DFT results

Compound & Space group & System & Theory & Remark & Result & experimental value \\
\hline
MgY$_2$ScN & P4/mmm, #123 & - & BLYP & - & E$_f$ -0.87 eV atom⁻¹ & - \\
LiMgTlF$_4$ & I4mm, #107 & - & r2SCAN meta-GGA & - & ε$_s$ 15.8 & - \\
ZnAl$_2$Se$_4$ & P$\bar{4}$2m, #111 & under uniaxial strain of +1.5% in the [110] direction & HSE06 hybrid DFT & - & V/N 24.2 Å3/atom & unstrained ZnAl2Se4 (I-4): volume 23.58 Å³/atom (diffraction) \\
Zr$_2$Ag$_3$ & P4/nmm, #129 & - & r2SCAN meta-GGA & without LO-TO splitting & highest phonon wavenumber at q = 0 (without LO–TO splitting) 218 cm^-1 & - \\
Ti3N2 & R3m & on the lattice of Hf3N2 & r2SCAN meta-GGA & doubtful & phonon-limited basal-plane resistivity at 300 K 305.3 uOhm cm; ρ$_{ph}$(300 K) along c 336.0 uOhm cm; λ 1.688; mean free path of electrons at 300 K 0.794 nm & - \\
HfTa3P4 & Pm-3m & - & GGA-PBEsol & without LO-TO splitting & highest phonon wavenumber at q = 0 (without LO–TO splitting) 380 cm^-1 & - \\
PbSi7C8 & F-43m & - & HSE06 hybrid DFT & - & calculated E$_g$ 2.30 eV & - \\
La$_2$Al$_3$Sn & Pmm2, #25 & - & r2SCAN meta-GGA & - & V/N 26.3 Å3/atom & - \\
CdSiP$_2$ & I$\bar{4}$2d, #122 & under uniaxial strain of +0.5% in the [100] direction & r2SCAN meta-GGA & - & E$_{strain}$ 0.137 meV per atom; uniaxial stress (tension positive) 0.415 GPa & - \\
LaCuO$_2$ & P6$_3$/mmc, #194 & - & GGA-PBEsol & - & conduction-band effective mass 0.83 m_0 & - \\
Li7TaO6 & R3 & -1.2% uniaxial strain along [0001] & QSGW & - & calculated E$_g$ 8.16 eV & - \\
Mn2P & P4/nmm & - & PBEsol+DMFT & not the ground state & calculated E$_g$ 0.00 eV & Mn2P (P-62m): band gap 0 eV (a metal, no gap) \\
InAl3Ga2N6 & Cm & -3% biaxial strain in the (001) plane & GGA-PBEsol & - & min. optical phonon freq. at Γ (imag. as negative) 133.7 cm^-1; one-third of the trace of the high-frequency dielectric tensor 5.370; direction-averaged n(0) 2.317 & - \\
LaRuGe & P4/nmm, #129 & - & vdW-DF3-opt2 & - & calculated E$_g$ 0.00 eV & - \\
ZnPb$_2$HgS$_4$ & P$\bar{4}$2m, #111 & - & HSE06 hybrid DFT & - & E$_f$ -0.42 eV atom⁻¹ & - \\
SrCuGe & P63/mmc & +0.8% biaxial strain in the (11-20) plane & HSE06 hybrid DFT & - & min. optical phonon freq. at Γ (imag. as negative) 65.15 cm^-1 & - \\
HgB$_2$C$_8$N$_8$ & P$\bar{3}$m1, #164 & ε$_{biax}$ = -1.5% in the (0001) plane & r²SCAN+D3(BJ) & - & min. optical phonon freq. at Γ (imag. as negative) -27.00 cm^-1 & - \\
Al3P2N & I-4m2 & - & PET-OMat-S (machine-learned potential) & - & E$_f$ -0.68 eV atom⁻¹ & - \\
YGe$_3$ & Cmcm, #63 & under uniaxial strain of +2% in the [010] direction & HSE06 hybrid DFT & - & V/N 20.8 Å3/atom & - \\
W$_2$TiMoTe$_8$ & P$\bar{6}$m2, #187 & under uniaxial strain of +1.5% in the [11$\bar{2}$0] direction & rVV10 & - & min. optical phonon freq. at Γ (imag. as negative) 13.23 cm^-1 & - \\
TiCoNiAl & F$\bar{4}$3m, #216 & - & HSE03 & - & largest local magnetic moment (spin contribution) 1.618 μ_B & - \\
Si$_3$C & Imm2, #44 & ε$_{biax}$ = -3% in the (001) plane & Tersoff (force field) & - & V/N 13.9 Å3/atom & - \\
cubic LaH$_2$ & - & - & r²SCAN+SOC & - & mean density of states in a window of roughly ±0.4 eV centred on E$_F$ 0.298 states/eV per atom; intraband plasma frequency ω$_p$ (isotropic average) 3.969 eV; ρ × λ (directional average) 17.40 10⁻¹⁶ Ω m² & LaH2 (Fm-3m): plasma energy 3.88 eV (film, ellipsometry) \\
ScAgZnAl & F-43m & - & MACE-MPA-0 (machine-learned potential) & - & bulk modulus K 84 GPa & - \\
NaPS$_2$ & C2/c, #15 & - & N12 & - & calculated E$_g$ 1.53 eV & - \\
Ca$_2$GeAl & Cmcm, #63 & - & GGA-PBEsol & - & min. optical phonon freq. at Γ (imag. as negative) 107.7 cm^-1; λ 0.537; mean free path of electrons at 300 K 4.604 nm & - \\
Ti$_3$Ta$_2$NbW$_3$Al$_3$ & Imm2, #44 & - & GGA-PBEsol & - & E$_f$ -0.17 eV atom⁻¹ & - \\
FeO & P4$_2$/mmc, #131 & - & r2SCAN meta-GGA & not the ground state; doubtful: the cell isn't fully relaxed & mean density of states in a window of roughly ±0.2 eV centred on E$_F$ 0.606 states/eV per atom; ⟨v$_F$⟩ 2.253 10⁵ m/s; spin polarization around the Fermi energy -50.67 %; largest local magnetic moment (spin contribution) 3.417 μ_B & FeO (Fm-3m): ordered moment 4.03 μB (for Fe, for the composition Fe₀.₉₉O, at 8 K, by neutron diffraction, on a powder) \\
HfTiGe$_2$O$_8$ & I$\bar{4}$, #82 & under 8 GPa & GGA-PBEsol & - & ε$_s$ 25.1 & - \\
Mo$_5$RuPtAl & Pmm2, #25 & - & PET-OMat-S (machine-learned potential) & - & min. optical phonon freq. at Γ (imag. as negative) 92.42 cm^-1 & - \\
NaRhS2 & P-3m1 & - & PET-OMat-S (machine-learned potential) & - & min. optical phonon freq. at Γ (imag. as negative) 116.8 cm^-1; Tr(κ$_L$)/3 at 300 K 11.37 W/m-K; lattice thermal conductivity κ$_⊥$ (normal to c) at 300 K 15.65 W/m-K; κ$_{ph}$ ∥ c at 300 K 2.814 W/m-K; average lattice thermal conductivity of the isotopically pure crystal at 300 K 11.41 W/m-K & - \\
Hf$_2$ZrMoSi$_2$ & Fmm2, #42 & - & PET-OMAD-S (machine-learned potential) & - & E$_f$ -0.68 eV atom⁻¹ & - \\